DFT results

DFT-HSE06 gives neutral interstitial N (N_i) in GaAl2N3 (space group P-3m1) (24-atom cell) a calculated largest energy gap near the Fermi level of 3.257 eV, a calculated E_gap (HOMO-LUMO) of 0.000 eV, a total magnetic moment per cell of 1 μ_B and a max. atomic spin moment m_s of 0.227 μ_B. In experiments on GaAl2N3 (alloy, P63mc), the band gap is 4.87 eV (film, optical transmittance and reflectance).